Crystal	Space group	Method	Calculated band gap [eV]	lab value
AlCaSiN3	Cc	HSE06	4.73	AlCaSiN3 (orthorhombic, Cmc21): band gap = 4.91 eV
half-Heusler CaLiAs	-	HSE06	2.42	-
gallium tin telluride Ga2SnTe	I-42d	r²SCAN	0.28	-
Rh2CrSn	I4/mmm	OFR2	0.00	-
BiBa4SbO	I4mm	HSE06	1.12	-
NaAu3O4	C2/m	HSE06	0.98	-
TlRbGeS3	C2/m	GW (G0W0 from r2SCAN)	3.26	-
VReOF5·4H2O	P21	r2SCAN+U+rVV10	1.21	-
mercury bismuth antimonide Hg3Bi4Sb2	P-1	HSE06	0.00	-
strontium calcium magnesium phosphide SrCaMgP2	Cmc21	HSE06	1.82	-
lithium lead fluoride LiPbF5	C2/c	HSE06	5.05	-
double perovskite ScBa2SbO6	-	r²SCAN	4.19	band gap = 4.2 eV (powder, diffuse reflectance)
LiMo8O44P8	P-1	r2SCAN+U	0.41	-
magnesium manganese telluride MgMnTe2	I-42d	HSE06	3.28	-
copper magnesium indium telluride CuMgInTe3	Cm	HSE06	1.41	-
AlCuSeS	Pmm2	HSE06	2.26	-